Calculated properties

[SCAN] AlZnScO4 (space group R3m), (0001) in-plane biaxial strain of -3%: calculated smallest direct gap = 3.732 eV
[GW (G0W0 from PBE)] NbFeSb (space group F-43m): calculated VBM–CBM gap = 0.32 eV; vs lab value: band gap = 0.51 eV (at an unstated temperature, from high-temperature transport measurements)
[PBE] Zr2NbO6 (space group Immm), (001) in-plane biaxial strain of -2.4%: d_max from O to its first coordination shell = 2.531 Å, out-of-plane strain ε⊥ for the (001) orientation = 2.334 %
[vdW-DF-cx] Li2HfWO6 (space group R3): directionally averaged hole effective mass (harmonic mean) = 2.268 m_0
[RPBE] IrMnTi2 (space group P4/mmm), using the Ti2MnCo cell parameters: average DOS within approximately ±0.2 eV of the Fermi level = 0.204 states/eV per atom, average band velocity magnitude at EF = 3.837 10⁵ m/s
[PBEsol] Cd2LaKO4 (space group P4/mmm), ε_[100] = +1%, uniaxial: unit-cell edge length c = 6.942 Å, mass density = 6.026 g/cm³, mean nearest-neighbor separation = 2.318 Å, minimum first-shell distance around Cd = 2.159 Å, d_max from Cd to its first coordination shell = 2.192 Å, mean strain normal to the load axis = -0.322 %
[PBEsol] PdNiGe2 (space group P21/m), -1.5% biaxial strain in the (010) plane: unit-cell edge length a = 5.438 Å, unit cell dimension b = 3.582 Å, unit-cell edge length c = 5.898 Å, mass density = 8.973 g/cm³, mean nearest-neighbor separation = 2.380 Å, minimum first-shell distance around Ge = 2.318 Å
[PBEsol] Tl3CeF6 (space group Fm-3m), at 1 GPa: unit-cell edge length a = 9.566 Å, mass density = 6.580 g/cm³, mean nearest-neighbor separation = 2.485 Å, minimum first-shell distance around Ce = 2.215 Å, d_max from Ce to its first coordination shell = 2.215 Å, volumetric strain = -2.862 %
[PBEsol] B2 FeV: average DOS within approximately ±0.2 eV of the Fermi level = 1.334 states/eV per atom, average band velocity magnitude at EF = 2.797 10⁵ m/s, spin polarization around the Fermi energy = 60.89 %, highest spin magnetic moment among all atomic sites = 0.925 μ_B, free-carrier plasma energy averaged over all directions = 5.599 eV, orientationally averaged ρλ figure of merit = 5.366 10⁻¹⁶ Ω m²; vs lab value: ordered moment = 1.14 μB (CsCl type, ordered, for Fe, approximate, derived from sublattice moments of 80% ordered sample)
[r²SCAN] SnPbSr6O2 (space group P4/mmm) (remark: doubtful: it includes the strain energy of another functional's geometry): ΔEf = -1.66 eV/atom
[rev-vdW-DF2] ScGe2SbTe5 (space group P3m1), (0001) in-plane biaxial strain of +3%: unit-cell edge length a = 4.342 Å, unit-cell edge length c = 16.63 Å, mass density = 5.810 g/cm³, mean nearest-neighbor separation = 2.962 Å, minimum first-shell distance around Ge = 2.943 Å, d_max from Ge to its first coordination shell = 3.141 Å
[PBEsol] La2Lu2N3F3 (space group Pm), -1% biaxial strain in the (001) plane: directionally averaged hole effective mass (harmonic mean) = 1.119 m_0, strain energy per atom = 1.840 meV per atom, avg. in-plane stress (+ = tension) = -1.724 GPa